DFT results

DFT-HSE06 gives Mg3BeS2Se2 in R3m (-2.25% (10-10) biaxial strain, out-of-plane dimension fixed) a theoretical smallest valence-to-conduction band gap at the same k-point of 3.693 eV, a directionally averaged hole effective mass (harmonic mean) of 0.596 mₑ, a strain energy E_s of 10.44 meV per atom and a half-trace of the in-plane stress tensor (compression negative) of -3.457 GPa.
DFT-HSE06 predicts that 2H-ScCuO2 in P63/mmc (+1.5% uniaxial strain along [0001]) has a theoretical smallest valence-to-conduction band gap at the same k-point of 3.794 eV, a strain energy E_s of 2.753 meV per atom and a uniaxial stress (+ tensile, − compressive) of 4.775 GPa. Experiment gives unstrained ScCuO2 (3-layer polytype, R-3m) an optical gap of 3.88 eV (powder, UV-vis absorption spectra).
DFT-PBEsol gives PtRbCsH4 in I-4m2 ([100] axis strained by +2%, remaining dimensions unchanged) a theoretical smallest valence-to-conduction band gap at the same k-point of 2.639 eV.
DFT-r2SCAN predicts that chalcopyrite CuBS2 has a theoretical smallest valence-to-conduction band gap at the same k-point of 1.964 eV. Experiment gives CuBS2 (I-42d) an optical gap of 3.61 eV (at an unstated temperature, by diffuse reflectance, on a powder).